Calculated properties

r2SCAN+SOC run on In₂Ti₅W (#139) finished: volume = 17.7 A^3/atom
DFT (LDA) run on InLaSi₂ (#164) finished: volume = 22.4 A^3/atom
OFR2 run on AgAuBaO₄Sr (#2) finished: volume = 16.4 A^3/atom
DFT (LDA) run on AuTa (#67), at a pressure of 10 GPa finished: volume = 16.2 A^3/atom
OFR2 run on LaNbS₄ (#13) finished: volume = 22.9 A^3/atom
DFT (LDA) run on S₃Se₃Sn₂Zr (#156), under biaxial strain of +0.5% in the (0001) plane finished: volume = 23.3 A^3/atom
DFT (PBEsol) run on Sc2HfN (Immm), -1.2% biaxial strain in the (001) plane finished: volume = 17.2 A^3/atom
DFT (r2SCAN) run on 1T-NiTe2 (P-3m1) finished: volume = 23.2 A^3/atom [expt.: volume = 22.94 Å³/atom (diffraction)]